First-principles data

- Mo2AsP (No. 187), neutral P vacancy, 36-atom supercell: r2SCAN+D3(BJ)-ATM DOS near E_F (about ±0.4 eV) 0.526 states/eV per atom
- V3S4 (No. 12): GGA-PBEsol (remark: not the ground state) mean atomic volume 14.7 A^3/atom [measured: volume = 15.62 Å³/atom (diffraction)]
- ScRuC2 (No. 129): HISS DOS near E_F (about ±0.4 eV) 0.347 states/eV per atom
- Sr2P2O7(110) surface (No. 12), slab thickness = 11.4 Å: HSE valence band maximum below the vacuum level 6.53 eV
- Sc3Ir2Co(10-10) surface (No. 164), slab thickness = 3.9 Å: r²SCAN DOS near E_F (about ±0.2 eV) 0.745 states/eV per atom, spin polarization around the Fermi energy -14.69 %, largest on-site spin moment 1.745 Bohr magnetons
- Au3AgZn4 (No. 166): GGA-PBEsol DOS near E_F (about ±0.2 eV) 0.238 states/eV per atom
- Y5Cu4Ga (P4/mmm), (110) surface, 9.7 Å film: r²SCAN surface formation energy 1.16 J/m²
- AuAsTe4 (C2/m): vdW-DF3-opt2 DOS near E_F (about ±0.4 eV) 0.536 states/eV per atom
- Na2BrCl (No. 123): rev-vdW-DF2 ΔE_mix vs. Fm-3m NaCl and Fm-3m NaBr 12.52 meV/atom
- MgYAuCu, thin (110)-oriented layer, ~7 Å thick: HSE workfunction 3.23 eV
- MnPt3O8, 2D slab: r2SCAN+rVV10 valence band maximum below the vacuum level 7.49 eV
- BaCaPb (P4/nmm), (101) surface, 13.3 Å film: rev-vdW-DF2 calculated band gap E_g 0.00 eV
- TiTaIr2 (No. 123), neutral Ir on the Ti site, 32-atom cell, chemical potentials of the pure elements: DFT-LDA (remark: doubtful: it includes the strain energy of another functional's geometry) formation energy E_f 0.48 eV
- Ti4Ir7Si6 (No. 229), Ta incorporated on the Ti sublattice, 1-in-8 replacement: GGA-PBEsol unit-cell edge length a 7.858 Å, ⟨d⟩ from the doped site to its 12 NNs 2.809 Å, atomic volume change ΔΩ/Ω_0 0.317 %
- K2LiGaF6 (No. 225), Tl incorporated on the K sublattice, 1-in-6 replacement: r2SCAN+D3(BJ)-ATM calculated widest gap in the density of states around E_F 5.483 eV, calculated highest occupied to lowest unoccupied eigenvalue gap 5.483 eV
- Pd4AuIn(010) surface (No. 12), slab thickness = 3.9 Å: r2SCAN+SOC workfunction 4.86 eV
- NbCoAl(010) surface (No. 62), slab thickness = 5.8 Å: r²SCAN workfunction 4.62 eV
- Ca2SnSe4(010) surface (No. 55), slab thickness = 17.5 Å: HSE surface formation energy 0.57 J/m²
- TiNb2Ga4 (No. 139): GGA-PBEsol bulk modulus B_0 141 GPa
- GaPbIO6 (P312): MACE-MPA-0 (machine-learned potential) bulk modulus B_0 82 GPa
- CaLa2Zn3 (No. 123): HSE DOS near E_F (about ±0.4 eV) 0.645 states/eV per atom
- Mn3Ga2Al (No. 65), neutral Mn vacancy (next to 4 Al, 4 Ga and 4 Mn), 36-atom supercell: GGA-PBEsol DOS near E_F (about ±0.4 eV) 0.566 states/eV per atom, spin polarization around the Fermi energy -30.88 %, total magnetization of the cell 40.08 Bohr magnetons, largest on-site spin moment 2.523 Bohr magnetons
- InGaN2 (Pc), neutral Ga vacancy (site 1 of 2), 32-atom cell, from the pure elements: MS0 (remark: doubtful: it includes the strain energy of another functional's geometry) formation energy E_f 6.43 eV
- Ga7As6Sb (No. 8): AM05 calculated highest occupied to lowest unoccupied eigenvalue gap 0.000 eV
- Ni4Cu5 (No. 139), Fe incorporated on the Ni sublattice, 1-in-12 replacement: BEEF-vdW DOS near E_F (about ±0.4 eV) 0.912 states/eV per atom, spin polarization around the Fermi energy -27.65 %, total magnetization of the cell 5.294 Bohr magnetons, largest on-site spin moment 2.859 Bohr magnetons
- GeS2 (No. 122), C incorporated on the Ge sublattice, 1-in-10 replacement: AM05 (remark: doubtful: it includes the strain energy of another functional's geometry) energy of substitution 2.70 eV
- UCu2Si2(100) surface (No. 139), slab thickness = 7.8 Å: DFT-LDA workfunction 4.25 eV
- InAl4As4Sb (No. 44): EV93 electron effective mass 0.16 m₀
- Bi2PoSe2 (R3m): vdW-DF-C09 mean atomic volume 30.9 A^3/atom
- InSiS3 (No. 12), 2D slab, 1-layer slab: r2SCAN+D3(BJ) valence band maximum below the vacuum level 6.25 eV
- RuSeTe(001) surface (No. 198), slab thickness = 6.2 Å: MS0 calculated minimum direct band gap 1.014 eV
- SrPtAl6 (No. 123), Cu incorporated on the Pt sublattice, 1-in-4 replacement: r2SCAN+SOC energy of substitution 2.47 eV